Simulation summary

compound, space group, case, functional, remark, result, measured
rutile MgF2, -, +0.8% uniaxial strain parallel to [110], GW (G0W0 from PBE), -, theoretical band-gap energy 11.1 eV, unstrained MgF2 (P42/mnm): band gap = 12.2 eV
Cu3PAs, P-6m2, at 2 GPa, PBEsol, -, volume 16 Å³/atom, -
GeC, -, "two-dimensional crystal, uniaxially strained by +1.6% along a shortest lattice vector", PBEsol, -, E_strained − E_unstrained 4.856 meV/atom; uniaxial stress (tension positive) 2.248 N/m, -
cubic Nb3Co2Si, Fd-3m, -, PBE, -, net magnetic moment μ 0.0 μB per atom, -
L12 PtNi3, -, -, PBEsol, -, calculated density 13.20 g/cm³; average nearest-neighbor distance ⟨dNN⟩ 2.546 Å; cell length a 3.601 Å; Pt-site bond length averaged over the 12 nearest neighbours 2.546 Å, a = 3.67 Å (cP4)
SnSi3O8, R3m, -, r2SCAN, -, effective mass of electrons 0.78 m0, -
GaN, -, two-dimensional crystal, PBEsol, -, electron affinity (EA) 3.4 eV, -
tetragonal HfO2, P42/nmc, -, HSE06@PBE, -, theoretical Eg^dir 6.571 eV, "HfO2 (monoclinic, P21/c): smallest direct gap = 5.61 eV (powder, 300 K, diffuse reflectance)"
cubic BaSrTi2O6, Fm-3m, -, MACE-MPA-0 (machine-learned potential), -, lowest zone-center optical phonon frequency (negative if imaginary) -180.0 cm^-1, -
TiSSe, -, "two-dimensional crystal, biaxial in-plane strain ε = +3%", PET-OMat-S (machine-learned potential), without LO-TO splitting, highest phonon wavenumber at q = 0 (without LO–TO splitting) 332 cm^-1, -
ScInN2, P-3m1, -, PBEsol, -, volume 12 Å³/atom, -
LuGaSn, Imma, at 1.5 GPa, PBE+D3(BJ), -, volume 22 Å³/atom, -
trigonal AgCuCl2, P3m1, -, r2SCAN, -, effective mass of electrons 0.27 m0, -
KNiP3O9, R3, -, revTPSS, doubtful: it includes the strain energy of another functional's geometry, E_form -2.0 eV per atom, -
trigonal W3MoS4Se4, P3m1, +2.4% uniaxial strain parallel to [1-100], PET-OMat-S+D3(BJ) (machine-learned potential), -, E_strained − E_unstrained 6.230 meV/atom; uniaxial normal stress (compression negative) 4.400 GPa, -
ZrCl, -, "two-dimensional crystal, biaxial in-plane strain ε = +1.6%", PBE, doubtful, electronic density of states near the Fermi level (within about 0.2 eV) 0.213 states/eV per atom, -